First-principles data

Calculations on MnCo in Pmma, No. 51 ((001)-plane biaxial strain: +0.5%) with PET-OMat-S (machine-learned potential) yield a lowest optical phonon frequency at Γ (imaginary shown as negative) of 157.8 cm^-1.

Calculations on Al2O3 in C2/m with GW (G0W0@PBEsol) yield a calculated smallest direct gap of 7.240 eV. In the lab, Al2O3 (R-3c) shows a band gap of 8.8 eV.